formula; space group; case; functional; remark; hole effective mass (harmonic mean over directions) [m_e]; observed
AlB2N2P; I-4m2; -2.4% uniaxial strain along [100]; r2SCAN meta-GGA; -; 0.350; -
hexagonal Li₃P; #194; -; DFT (PBE); -; 0.658; -
rock-salt CaTe; #225; at 0.5 GPa; DFT (PBE); -; 0.311; -
half-Heusler TiCoSb; -; -; DFT-LDA; doubtful; 0.759; hole mass = 0.59 m_e (half-Heusler C1b, single crystal, light holes, ARPES)